{"compound": "Ge2N2O", "space_group": "#36", "method": "GGA-PBE", "theoretical band gap [eV]": 2.5}
{"compound": "Ba2ZrTiO6", "space_group": "Amm2", "system": "-1% biaxial strain in the (100) plane", "method": "GGA-PBE", "theoretical smallest valence-to-conduction band gap at the same k-point [eV]": 3.084}
{"compound": "intermetallic Li2CdPb", "space_group": "#225", "method": "GGA-PBEsol", "ρ [g/cc]": 7.245, "mean distance to the closest neighbouring atom [Å]": 2.917, "unit cell dimension a [Å]": 6.737, "average distance from the Cd site to its 8 nearest neighbors [Å]": 2.917, "measured": "a = 6.69 Å (diffraction)"}
{"compound": "YScAl2O6 (yttrium scandium aluminum oxide)", "space_group": "#121", "method": "PBEsol0", "theoretical band gap [eV]": 5.4}
{"compound": "CsCl-type AlRu", "system": "on the lattice of RuGa", "method": "DFT-LDA", "theoretical band gap [eV]": 0.0, "measured": "unstrained AlRu (Pm-3m): band gap = 0 eV (metallic, no gap)"}
{"compound": "AlB5Sb6", "space_group": "#189", "method": "PBEsol+D3(BJ)", "density of electronic states g(E) within roughly 0.4 eV on either side of the Fermi level [states/eV per atom]": 0.133}
{"compound": "wurtzite SiGe", "space_group": "P63mc", "method": "DFT-LDA", "theoretical band gap [eV]": 0.4, "measured": "Si0.5Ge0.5 (alloy, amorphous): optical gap = 1.45 eV (film, hydrogenated a-Si,Ge:H, about 50 at.% Ge, glow discharge, Tauc plot)"}
{"compound": "fluorite-type MgF2", "method": "PET-OMAD-S (machine-learned potential)", "atomic volume [Å³/atom]": 10, "measured": "MgF2 (P42/mnm): volume = 10.73 Å³/atom (diffraction)"}
{"compound": "Al2In2PAs3", "space_group": "#160", "system": "-0.8% biaxial strain in the (11-20) plane", "method": "GGA-PBEsol", "density of electronic states g(E) within roughly 0.2 eV on either side of the Fermi level [states/eV per atom]": 0.446, "energy difference ΔE with respect to the unstrained lattice [meV/atom]": 0.972, "mean biaxial stress (tension positive) [GPa]": -0.900}
{"compound": "Sm2CoNiO6 (samarium cobalt nickel oxide)", "space_group": "#14", "method": "PBE+U", "atomic volume [Å³/atom]": 11}
{"compound": "HfTiO4 (hafnium titanium oxide)", "space_group": "#115", "method": "revPBE", "E_f [eV/atom]": -3.1, "measured": "HfTiO4 (orthorhombic alpha-PbO2 type, disordered, Pbcn): formation enthalpy = -2034 kJ/mol (powder, 298 K, oxide-melt solution calorimetry with tabulated oxide enthalpies)"}
{"compound": "Na2MnF6", "space_group": "Fm-3m", "method": "GGA-PBEsol", "remark": "doubtful", "directionally averaged hole effective mass (harmonic mean) [m_0]": 4.509}
{"compound": "GaAuSeTe", "space_group": "#123", "method": "r²SCAN", "E_f [eV/atom]": -0.2}
{"compound": "W3MoS8 (tungsten molybdenum sulfide)", "space_group": "#44", "system": "-3% uniaxial strain along [100]", "method": "PBE+D3(BJ)", "theoretical smallest valence-to-conduction band gap at the same k-point [eV]": 1.429, "measured": "Mo0.25W0.75S2 (alloy, P63/mmc): band gap = 2.27 eV (1 layer, 300 K, scanning tunnelling spectroscopy)"}
{"compound": "zinc blende CdTe", "space_group": "#216", "system": "+0.5% biaxial strain in the (110) plane", "method": "Stillinger-Weber (force field)", "energy difference ΔE with respect to the unstrained lattice [meV/atom]": 0.295, "mean biaxial stress (tension positive) [GPa]": 0.273}
{"compound": "FeSe (iron selenide)", "space_group": "#225", "method": "rev-vdW-DF2", "remark": "not the ground state", "ρ [g/cc]": 6.840, "mean distance to the closest neighbouring atom [Å]": 2.539, "unit cell dimension a [Å]": 5.078, "closest interatomic contact involving iron [Å]": 2.539, "measured": "FeSe (P4/nmm): density = 6.7 g/cm³ (300 K)"}
{"compound": "Mn2Pt2GaBi", "space_group": "R3m", "system": "no spin", "method": "GGA-PBEsol", "atomic volume [Å³/atom]": 18}
{"compound": "Cu3TaTe4", "space_group": "P-43m", "method": "GGA-PBEsol", "remark": "without LO-TO splitting", "ω_max(Γ) [cm⁻¹]": 225}
{"compound": "Ni3Sb (nickel antimonide)", "space_group": "#221", "method": "GGA-PBEsol", "atomic volume [Å³/atom]": 12, "measured": "Ni3Sb (Pmmn): volume = 13.02 Å³/atom (diffraction)"}
{"compound": "Co3In2Te2 (cobalt indium telluride)", "space_group": "#166", "method": "GGA-PBEsol", "magnetic moment per atom [Bohr magnetons per atom]": 0.3}
{"compound": "Sn3GeSi2N8", "space_group": "Pm", "method": "SevenNet-0 (machine-learned potential)", "isotropic shear modulus μ (Hill approximation) [GPa]": 44.68, "Hill Young's modulus EH [GPa]": 120.9, "νH": 0.353, "Vickers hardness predicted by an empirical model [GPa]": 6.747, "longitudinal sound velocity vl (polycrystalline) [km s⁻¹]": 6.272, "transverse sound velocity vt of the polycrystalline aggregate [km s⁻¹]": 2.989}
{"compound": "ZrTi3Si4", "space_group": "Cc", "method": "GGA-PBE", "unit cell dimension a [Å]": 7.373, "b [Å]": 13.35, "lattice parameter c [Å]": 6.290, "ρ [g/cc]": 4.597, "mean distance to the closest neighbouring atom [Å]": 2.502, "β (conventional cell) [°]": 125.9}
{"compound": "PX-phase TiPbO3", "system": "-2.25% biaxial strain in the (110) plane", "method": "GGA-PBE", "remark": "doubtful", "directionally averaged hole effective mass (harmonic mean) [m_0]": 1.302}
{"compound": "intermetallic PtCd2Zn", "space_group": "#123", "system": "-2% uniaxial strain along [001]", "method": "optB88-vdW", "density of electronic states g(E) within roughly 0.2 eV on either side of the Fermi level [states/eV per atom]": 0.370, "avg. Fermi velocity vF [10⁵ m/s]": 9.320, "uniaxial stress (tension positive) [GPa]": -3.029}
{"compound": "NiAs-type CrTe", "system": "+1.2% biaxial strain in the (11-20) plane", "method": "GGA-PBEsol", "(11-20) out-of-plane strain [%]": -0.806}
{"compound": "Pb2GaSbO6", "space_group": "P4/mmm", "system": "+0.75% uniaxial strain along [110]", "method": "GGA-PBEsol", "energy difference ΔE with respect to the unstrained lattice [meV/atom]": 0.491, "uniaxial stress (tension positive) [GPa]": 1.863}
{"compound": "MgSn3O4 (magnesium tin oxide)", "space_group": "#99", "method": "DFT-LDA", "remark": "doubtful: it includes the strain energy of another functional's geometry", "E_f [eV/atom]": -1.8}
{"compound": "AlBAs2", "space_group": "R3m", "method": "GGA-PBE", "atomic volume [Å³/atom]": 19}
{"compound": "Cs6OCl4", "space_group": "#167", "method": "rev-vdW-DF2", "theoretical smallest valence-to-conduction band gap at the same k-point [eV]": 2.080}
{"compound": "rutile GeO2", "method": "GGA-PBE", "atomic volume [Å³/atom]": 10, "measured": "volume = 9.23 Å³/atom (diffraction)"}
{"compound": "GaAlAsSb", "space_group": "Pmm2", "method": "GGA-PBE", "θD from elastic constants [K]": 301.4}
{"compound": "Ge13Si", "space_group": "R3m", "method": "PBEsol0", "theoretical smallest valence-to-conduction band gap at the same k-point [eV]": 1.324}